Task: estimate the PBEsol result for AgCo6 (C2/m, #12) (in the Co6Cu lattice).
Answer: density of states N(E) averaged over approximately EF ± 0.2 eV 0.994 states/eV per atom, spin polarisation of the electronic states near the Fermi level -69.08 % and maximum local spin moment 1.634 μB

Task: estimate the r2SCAN result for cadmium pyroniobate (Cd2Nb2O7) (C2/m, #12).
Answer: average volume per atom 15.5 A^3/atom
Measurements on Cd2Nb2O7 (Fd-3m) find a volume of 12.67 Å³/atom (diffraction).

Q: What does AK13 give for Bi2CuK4Rb (R-3m, #166)?
A: The calculated band gap Eg is 2.47 eV.

Task: estimate the PET-OMat-S (machine-learned potential) result for sodium selenate (Na2SeO4) (Cmcm, #63) (under uniaxial strain of +0.75% in the [010] direction).
Answer: E(ε) − E(0) 0.164 meV/atom and longitudinal stress in uniaxial tension (+) or compression (−) 0.464 GPa